CHGNet 0.3.0 (machine-learned potential) predicts that the W-Mo compound W$_3$Mo$_4$ (Fmmm) (-1.6% biaxial strain in the (001) plane) has an average volume per atom of 15.9 Å3/atom.
MACE-MPA-0 (machine-learned potential) predicts that platinum sulfide (PtS) (P4$_2$/mmc) (+3% biaxial strain in the (100) plane) has an average volume per atom of 19.6 Å3/atom. In experiments on unstrained PtS (P42/mmc), the volume is 18.36 Å³/atom (diffraction).
r2SCAN+D3(BJ)-ATM predicts that cadmium scandium tin oxide (CdSc$_2$SnO$_6$) (P$\bar{6}$m2) (at 3 GPa) has an average volume per atom of 12.8 Å3/atom.
DFT-PBE gives CdHgS2 (Pmm2) (-2% biaxial strain in the (100) plane) an average volume per atom of 26.0 Å3/atom.
rev-vdW-DF2 predicts that Sn2BiTaO6 (Pmm2) has an average volume per atom of 16.6 Å3/atom.
DFT (LDA) predicts that HP3-SiS$_2$ (-1.5% biaxial strain in the (001) plane) has an average volume per atom of 20.5 Å3/atom. Experimentally, unstrained SiS2 (I-42d) has a volume of 21.34 Å³/atom (diffraction).
DFT-PBEsol predicts that the Hf-Zr compound HfZr (P$\bar{6}$m2) (at 4.5 GPa) has an average volume per atom of 21.2 Å3/atom.
PBE+D3(BJ) predicts that gold bismuth hydride (AuBiH$_4$) (Cmmm) has an average volume per atom of 12.6 Å3/atom.